DFT results

According to PET-OMat-S (machine-learned potential), FeB-type titanium monosilicide (Pnma, No. 62) (-1.5% isotropic strain within the (001) plane) has an energy relative to the unstrained structure of 6.705 meV atom⁻¹ and a mean in-plane stress σ∥ (positive = tensile) of -4.887 GPa.
According to PBE, AlMo2W (P2/m, No. 10) ((100) in-plane biaxial strain of +1.6%, no out-of-plane cell relaxation) has a DOS near EF (about ±0.2 eV) of 0.694 states/eV per atom and a mean Fermi velocity ⟨vF⟩ of 4.058 10⁵ m/s.
At the SevenNet-l3i5 (machine-learned potential) level, InAlN2 (P3m1) shows a compression modulus of 148 GPa.
At the r2SCAN level, B2La3N3Ni2 (I4/mmm, No. 139) (+2.4% isotropic strain within the (001) plane) shows an εzz (z normal to the (001) plane) of -1.862 %.
At the PBEsol level, HfO6Si2 (C222, No. 21) shows a mean atomic volume of 16.9 Å³/atom.
According to vdW-DF-cx, rhombohedral barium titanate (R3m, No. 160) (+1.2% isotropic strain within the (0001) plane) has a CBM effective mass of 1.14 m_0. Measurements on BaTiO3 (P4mm) find an electron mass of 6.5 m_e (n-type).
According to PBEsol, Nb2O10TaV (Pm, No. 6) ([100] axis strained uniaxially by -0.5%) has an energy relative to the unstrained structure of 0.303 meV atom⁻¹ and a longitudinal stress in uniaxial tension (+) or compression (−) of -1.138 GPa.
At the PET-OMat-S (machine-learned potential) level, AlAs2Ga (Pmc2_1, No. 26) shows a GH of 39.35 GPa and a Hill Young's modulus EH of 97.79 GPa.
According to rev-vdW-DF2, S5SeSn6 (Amm2, No. 38) has a lattice parameter along the a axis of 12.40 Å, a b-axis lattice constant of 4.113 Å, a lattice parameter c of 11.57 Å, a mass density of 5.355 g/cm³ and an average nearest-neighbor distance of 2.628 Å.
At the PBEsol level, Mg2Si (Fm-3m) shows a formation energy per atom of -0.16 eV atom⁻¹. Measurements on it find a formation enthalpy of -67 kJ/mol.
At the PBEsol level, a nanosheet of SSe3SnV (under an in-plane biaxial strain of +1.6%) shows a vacuum work function of 5.43 eV.
At the LDA level, InTi3 (Pm-3m, No. 221) (remark: without LO-TO splitting) shows a highest phonon wavenumber at q = 0 (without LO–TO splitting) of 252 cm-1.
According to PET-OMat-S (machine-learned potential), manganese gallium nitride (Mn3GaN) (Pm-3m, No. 221) (remark: without LO-TO splitting) has a highest phonon wavenumber at q = 0 (without LO–TO splitting) of 586 cm-1.
At the PBE+D3(BJ) level, Mo3NbS8 (P-6m2, No. 187) shows a mean atomic volume of 17.6 Å³/atom.
At the PET-MAD-S 1.6 (machine-learned potential) level, CdSiN2 (R3m) (+1% biaxial strain in the (0001) plane) shows a mean atomic volume of 12.3 Å³/atom.
At the PBE level, CdO2Zn (Cm, No. 8) (+1.5% isotropic strain within the (001) plane) shows a longest O–neighbour distance in the first coordination sphere of 2.268 Å and an εzz (z normal to the (001) plane) of -1.779 %.
At the LDA level, copper thiochromite (CuCr2S4) (C2/m, No. 12) (remark: not the ground state; doubtful: it includes the strain energy of another functional's geometry) shows a ΔE relative to Fd-3m of 10.10 meV atom⁻¹.
According to PBEsol, Sr2ZrTiO6 (P4/mmm) (at 2 GPa) has a lattice parameter along the a axis of 4.020 Å, a lattice parameter c of 7.972 Å, a mass density of 5.288 g/cm³, an average nearest-neighbor distance of 2.127 Å, a minimum first-shell distance around Ti of 1.901 Å and a longest Ti–neighbour distance in the first coordination sphere of 2.010 Å.
At the PBE+D3(BJ) level, CuO2Sn (Imma, No. 74) (remark: not the ground state) shows a DOS near EF (about ±0.2 eV) of 0.398 states/eV per atom, a spin polarization near the Fermi level of 11.23 % and a largest single-site spin moment (m_max) of 0.417 μB.
At the PET-MAD-S 1.6 (machine-learned potential) level, Al3InP4 (Pm, No. 6) (at a pressure of 1 GPa) shows a mean atomic volume of 21.5 Å³/atom.
According to MACE-MPA-0 (machine-learned potential), CNNbTi (P4/mmm, No. 123) has a mean atomic volume of 10.5 Å³/atom.
According to Stillinger-Weber (force field), Cd2SSe (R3m, No. 160) has a C44 of 33.44 GPa.
According to rev-vdW-DF2, Ge4SSe3 (Pm, No. 6) (-1.6% isotropic strain within the (001) plane) has a mean atomic volume of 22.4 Å³/atom.
According to Stillinger-Weber (force field), Cd5SSe2Te2 (R3m, No. 160) (remark: without LO-TO splitting) has a highest phonon wavenumber at q = 0 (without LO–TO splitting) of 345 cm-1.